Volume: theory against experiment

KTb2CuS4 (Cmcm)
- expt.: 22.82 Å³/atom (diffraction)
- calculated, r²SCAN+rVV10: 22.53 Å³/atom
- calculated, r²SCAN: 22.89 Å³/atom

YbPdSn2 (Cmcm)
- expt.: 22.63 Å³/atom (diffraction)
- calculated, r²SCAN: 22.63 Å³/atom

Cr3AlB4 (Pmmm)
- expt.: 8.83 Å³/atom (diffraction)
- calculated, PBEsol: 8.512 Å³/atom
- calculated, PBE: 8.72 Å³/atom
- calculated, LDA: 8.273 Å³/atom
- calculated, r²SCAN: 8.73 Å³/atom
- calculated, SevenNet-l3i5 (machine-learned potential): 8.733 Å³/atom
- calculated, PET-OMat-S (machine-learned potential): 8.722 Å³/atom

γ2-CoZn13
- expt.: 14.32 Å³/atom (diffraction)
- calculated, r²SCAN: 13.81 Å³/atom
- calculated, HSEsol: 13.78 Å³/atom
- calculated, HSE06: 14.38 Å³/atom
- calculated, SevenNet-l3i5 (machine-learned potential): 14.6 Å³/atom
- calculated, PBEsol: 13.63 Å³/atom
- calculated, LDA: 12.72 Å³/atom
- calculated, MACE-MPA-0 (machine-learned potential): 14.45 Å³/atom

C38H36 (P-1)
- expt.: 9.43 Å³/atom (90 K, diffraction)
- calculated, r²SCAN+rVV10: 9 Å³/atom

CsNb4Cl11 (Pmma)
- expt.: 23.32 Å³/atom (diffraction)
- calculated, r²SCAN: 24.5 Å³/atom
- calculated, r²SCAN+rVV10: 23.3 Å³/atom

Mn2Au (I4/mmm)
- expt.: 15.76 Å³/atom (diffraction)
- calculated, r²SCAN: 15.61 Å³/atom
- calculated, OFR2: 14.67 Å³/atom
- calculated, PBE: 15.13 Å³/atom

K5CuAs2 (P63/mmc)
- expt.: 29.38 Å³/atom (diffraction)
- calculated, r²SCAN+rVV10: 32.58 Å³/atom

C12H18S6 (R-3)
- expt.: 10.79 Å³/atom (120 K, diffraction)
- calculated, r²SCAN+rVV10: 10.38 Å³/atom

Li4PbO4 (Cmcm)
- expt.: 10.99 Å³/atom (diffraction)
- calculated, PBE: 11.32 Å³/atom
- calculated, r²SCAN: 10.85 Å³/atom
- calculated, HSE06: 10.85 Å³/atom
- calculated, MACE-MPA-0 (machine-learned potential): 11.5 Å³/atom
- calculated, PBEsol: 10.88 Å³/atom

Gd4BC2Br3 (P21/m)
- expt.: 21.02 Å³/atom (diffraction)
- calculated, r²SCAN: 21.42 Å³/atom

Pr3ReO7 (Cmcm)
- expt.: 14.09 Å³/atom (diffraction)
- calculated, r²SCAN: 14.37 Å³/atom